DFT results

crystal & symmetry & case & theory & remark & result & lab value \\
\hline
PbMg2GeN4 & Pmn2_1, #31 & - & r²SCAN & - & volume 13.3 Å³/atom & - \\
Co3Zn5 & Cmmm, #65 & - & r²SCAN & - & volume 12.5 Å³/atom & - \\
TbFe2Ge2 & I4/mmm, #139 & (001) facet & r²SCAN & - & work function 3.03 eV & - \\
Zn4TeSe3 & I-42m & - & r2SCAN+rVV10 & - & net magnetic moment 0.00 μB/atom & - \\
ordered MgSe0.8S0.2 & Immm, #71 & temperature: 300, mass of: Se, mass: 32.1 & Boltzmann equation in r2SCAN, with Se's mass set to 32.1 & - & mean lattice thermal conductivity at 300 K by the Boltzmann equation in r2SCAN, with one element's mass changed 7.33 W/(m K); lattice thermal conductivity in its best direction at 300 K by the Boltzmann equation in r2SCAN, with one element's mass changed 7.45 W/(m K); lattice thermal conductivity in its worst direction at 300 K by the Boltzmann equation in r2SCAN, with one element's mass changed 7.09 W/(m K); ratio of the best direction's lattice thermal conductivity to the worst's at 300 K by the Boltzmann equation in r2SCAN, with one element's mass changed 1.05; mean lattice thermal conductivity with one isotope of each element at 300 K by the Boltzmann equation in r2SCAN, with one element's mass changed 7.46 W/(m K); mean width of the phonons, as a share of their frequency, at 300 K by the Boltzmann equation in r2SCAN, with one element's mass changed 2.42 % & - \\
ThGeSe & I4/mmm, #139 & - & PBEsol with the coupling to phonons & - & Sommerfeld coefficient γ 2.48 mJ/(mol K²) & - \\
Th2N2Te & I4/mmm, #139 & - & r²SCAN & - & lattice thermal conductivity along a at 300 K by the Boltzmann equation in r2SCAN 14.49 W/(m K); lattice thermal conductivity along b at 300 K by the Boltzmann equation in r2SCAN 14.49 W/(m K); lattice thermal conductivity along c at 300 K by the Boltzmann equation in r2SCAN 2.87 W/(m K); free path beyond which half of the heat is carried at 300 K by the Boltzmann equation in r2SCAN 20.8 nm; mean lattice thermal conductivity with one isotope of each element at 300 K by the Boltzmann equation in r2SCAN 10.74 W/(m K); share of the heat-carrying phonons' scattering that is by four-phonon collisions at 300 K by the Boltzmann equation in r2SCAN 13.4 % & - \\
Sr2AsBr & R-3m, #166 & (0001) facet & r2SCAN+rVV10 & - & surface energy 0.46 J/m2 & - \\
La4AgTe3 & P2/c, #13 & (111) facet & r2SCAN+rVV10 & - & work function 2.88 eV & - \\
GaSiP & Imm2 & - & r2SCAN+rVV10 & - & bulk modulus 90 GPa & - \\
ordered Mg0.75Hg0.25Te & P-43m, #215 & - & HSE06 & - & theoretical band gap 1.98 eV & - \\
Zr5Ga2C3 & R-3m, #166 & element: Ga & PBEsol, harmonic & - & root-mean-square displacement of Ga along one axis at 298 K by PBEsol 0.122 Å & - \\
Tl2SeCl4 & P4/mmm, #123 & - & HSEsol & without LO-TO splitting & highest zone-center phonon frequency 273 cm-1 & - \\
hexagonal close-packed Tm & - & - & r2SCAN+rVV10 & - & density 9.27 g/cm³; states at Fermi level 0.85 per eV per atom & density 9.332 g/cm³ (hcp, 298 K) \\
Mn4H7 & P-43m & - & r2SCAN+rVV10 & - & net magnetic moment 1.17 μB/atom & - \\
Si2BP & I-42d, #122 & - & HSE06, without spin-orbit coupling & - & theoretical band gap in the photodiode 0.94 eV & - \\
NaFeO2 & P4_12_12, #92 & - & r2SCAN+U & - & density 3.31 g/cm³; energy above competing phases 10 meV/atom & NaFeO2 (phase not stated): density 4.05 g/cm³ \\
1T-GeI2 & - & (10-13) facet & r2SCAN+rVV10 & - & surface energy 0.22 J/m2 & - \\
Ba3Si2As4 & C2/c & - & r2SCAN+rVV10 & - & volume 30.2 Å³/atom & volume 30.00 Å³/atom (diffraction) \\
rock-salt NiO & - & - & r²SCAN & - & theoretical band gap 2.37 eV & band gap 3.6 eV (direct) \\
Tl3NbSe4 & I-43m & - & AMSET without the carriers' screening of phonons (r2SCAN's bands fitted to HSE06's, with spin-orbit coupling) & - & Seebeck coefficient with 10¹⁹ holes per cm³ at 600 K by AMSET 493 μV/K; rate at which polar phonons scatter holes in the pure crystal at 600 K 389.0 per ps & - \\
ScMn6Sn4Ge2 & P6/mmm & - & r2SCAN+DMFT at 600 K with a fixed double counting, paramagnetic, with an assumed rate for phonons & - & resistivity at 600 K by DMFT 232 μΩ cm; paramagnet's Seebeck coefficient at 600 K by DMFT -5 μV/K & - \\
ilmenite NaSbO3 & R-3, #148 & temperature: 300, mass of: Na, mass: 54.9 & Boltzmann equation in r2SCAN, with Na's mass set to 54.9 & - & share of the lattice thermal conductivity that is tunnelling between modes at 300 K by the Boltzmann equation in r2SCAN, with one element's mass changed 2.85 %; share of the heat-carrying phonons' scattering that is by four-phonon collisions at 300 K by the Boltzmann equation in r2SCAN, with one element's mass changed 10.2 %; free path beyond which half of the heat is carried at 300 K by the Boltzmann equation in r2SCAN, with one element's mass changed 43.0 nm; lattice thermal conductivity along a at 300 K by the Boltzmann equation in r2SCAN, with one element's mass changed 9.50 W/(m K); lattice thermal conductivity along b at 300 K by the Boltzmann equation in r2SCAN, with one element's mass changed 9.50 W/(m K); lattice thermal conductivity along c at 300 K by the Boltzmann equation in r2SCAN, with one element's mass changed 3.14 W/(m K) & - \\
Pb3(BO3)2 & C2/m, #12 & - & r2SCAN+rVV10 & - & shear modulus 17 GPa; Young's modulus 44 GPa & - \\